Simulation summary

| Compound | Space group | Method | Volume per atom [Å^3/atom] | measured |
|---|---|---|---|---|
| Hg5Rh12Sc9 | Cmmm, #65 | r²SCAN | 17 | - |
| Al6Mg2CaO12 | P-6, #174 | HSE | 9 | - |
| AlInSi2Se4S2 | I4/mcm, #140 | r2SCAN+rVV10 | 28 | - |
| Re2B3 | P6_3/mmc, #194 | GGA-PBEsol | 10 | - |
| In3AsP2 | Cc, #9 | r2SCAN+rVV10 | 26 | - |
| Ti2Sc2LiN5 | P-1, #2 | HSE | 10 | - |
| Mn2GeO6 | Pbcn, #60 | r²SCAN | 9 | - |
| Zn3BeO4 | Pmn21 | r2SCAN+rVV10 | 10 | - |
| CdAs2O6 | P-31m, #162 | r2SCAN+rVV10 | 11 | volume 10.91 Å³/atom (293 K, diffraction) |
| Mo19YO59 | P1, #1 | r2SCAN+U | 14 | - |
| TaZr8NaC8Sb2 | P31m, #157 | r²SCAN | 15 | - |
| Sc2CaSe4 | P2/m, #10 | r2SCAN+rVV10 | 25 | - |
| Nd3La5O12 | I2_12_12_1, #24 | HSE | 18 | - |
| Ni2Zr3Lu3 | Amm2, #38 | r²SCAN | 22 | - |
| GaS | C2/m, #12 | r2SCAN+rVV10 | 22 | GaS (P63/mmc): volume 21.57 Å³/atom (diffraction) |
| La2BaSbTe2 | P-3m1, #164 | r2SCAN+rVV10 | 37 | - |